Calculated properties

[PET-OMat-S (machine-learned potential)] Zr3Ag4Ge2 [P-62m]: lowest optical phonon at the zone centre (negative if imaginary) = 77.17 cm⁻¹
[DFT (LDA)] Mg4Se3Te [P3m1]: hole mass (harmonic mean over directions) = 0.458 m_e
[DFT (PBE)] AgAu3InBi [P-6m2]: density of states within about 0.2 eV of the Fermi level = 0.362 states/eV per atom
[PBE+U] Ba4CaCr5O15 [P4/m]: energy of formation = -2.52 eV/atom
[r2SCAN+D3(BJ)] Bi2Se [P-3m1], +1% equibiaxial strain in (0001), other strain components zero: density of states within about 0.4 eV of the Fermi level = 0.509 states/eV per atom, mean in-plane stress, positive in tension = 0.929 GPa
[DFT (PBEsol)] YScAl2O6 [P2_1/c], P = 7.5 GPa: hole mass (harmonic mean over directions) = 1.118 m_e
[DFT (PBEsol)] NbWIr2O8 [Pm]: volume = 11.1 Å³/atom
[SevenNet-0 (machine-learned potential)] MoCoNiSi6 [I4mm], P = 6 GPa: volume = 13.5 Å³/atom
[hybrid DFT (HSE06)] NiO, ultrathin sheet, under an in-plane biaxial strain of -1% (remark: doubtful: the cells may be in different spin or electronic states, so their differences needn't come from the stated change): net moment = 0.00 μB/atom
[PET-MAD-S 1.6 (machine-learned potential)] Pb4S2SeTe [P2/m]: bulk modulus = 48 GPa
[DFT (PBE)] B4 MgO (remark: without LO-TO splitting): top optical phonon = 522 cm-1; vs observed: MgO (rocksalt, Fm-3m): highest zone-centre phonon 401 cm⁻¹ (powder, IR absorption)
[rev-vdW-DF2] Ge2SbGaTe5 [P3m1], +1% equibiaxial strain in (0001), other strain components zero: mean distance to the nearest neighbour = 2.941 Å, shortest distance from Ga to its first shell of neighbours = 2.799 Å, longest distance from Ga to its first shell of neighbours = 3.119 Å
[DFT (LDA)] Ni2ReSn [Fm-3m] (remark: doubtful): energy of formation = 0.30 eV/atom
[DFT (PBEsol)] KNO2 [Cm]: lattice constant a = 7.438 Å, lattice constant b = 5.793 Å, lattice constant c = 4.071 Å, density = 1.918 g/cm³, mean distance to the nearest neighbour = 1.644 Å, β of the conventional cell = 122.8 °; vs observed: density 1.915 g/cm³ (monoclinic)
[DFT (r2SCAN)] SrGa2Se4 [Cccm], +1.2% (010) biaxial strain: lattice constant a = 6.369 Å, lattice constant b = 10.90 Å, lattice constant c = 11.17 Å, density = 4.650 g/cm³, mean distance to the nearest neighbour = 2.542 Å, shortest distance from Ga to its first shell of neighbours = 2.409 Å
[rigid-ion Morse (force field)] MgZnO2 [R-3m], [11-20] axis strained uniaxially by +1%: volume = 9.3 Å³/atom